Simulation summary

According to HSE06, triclinic Br$_{2}$I$_{2}$OW (P$\bar{1}$, no. 2) (P$\bar{1}$ ordering, 71% unlike pairs) has a calculated band gap of 0.8 eV.

According to PBEsol, trigonal C$_{3}$N$_{3}$Nb$_{2}$W$_{4}$ (P3m1, no. 156) has an elastic stiffness coefficient c$_{33}$ of 826.3 GPa, an elastic stiffness coefficient c$_{44}$ of 210.8 GPa, a Poisson's ratio (Voigt–Reuss–Hill average) of 0.246, a polycrystalline P-wave velocity of 7.124 km s⁻¹, a v$_{t}$ (polycrystal) of 4.134 km s⁻¹ and an elastic Debye temperature θ$_{D}$ of 624.9 K.

According to optB88-vdW, triclinic C$_{3}$S$_{8}$ (P$\bar{1}$, no. 2) (2 GPa) has a V/N of 19 Å3/atom. In the lab, C3S8 (P-1) at ambient pressure shows a volume of 20.98 Å³/atom (diffraction).

At the RPA@PBEsol level, tetragonal FeV (P4/nmm, no. 129) (remark: doubtful: it includes the strain energy of another functional's geometry) shows a formation energy of -0.1 eV atom⁻¹.

At the HSE06 level, monoclinic F$_{2}$O$_{6}$ScSe$_{2}$Y (Pm, no. 6) (under biaxial strain of +1.6% in the (010) plane, other dimensions fixed) shows a calculated lowest direct band-gap energy E$_{dir}$ of 5.352 eV.

At the mBJ level, orthorhombic Cd$_{2}$SSe$_{2}$Zn (Cmc2$_{1}$, no. 36) (+1.2% uniaxial deformation along [100]) shows an electron effective mass m* of 0.20 mₑ.

According to PBEsol, PrLuSe3 (Cmcm) has a unit cell dimension a of 3.964 Å, a lattice parameter b of 12.86 Å, a lattice parameter c of 9.829 Å, a density ρ of 7.328 g/cm3 and a mean nearest-neighbor separation of 2.769 Å. Measurements on it find a = 4.005, b = 12.996, c = 9.865 Å (193 K, diffraction, on the paper's own axes).

According to PET-OMAD-S+D3(BJ) (machine-learned potential), monoclinic ordered InSe$_{0.5}$S$_{0.5}$ (P2$_{1}$/m, no. 11) has a formation energy of -0.5 eV atom⁻¹.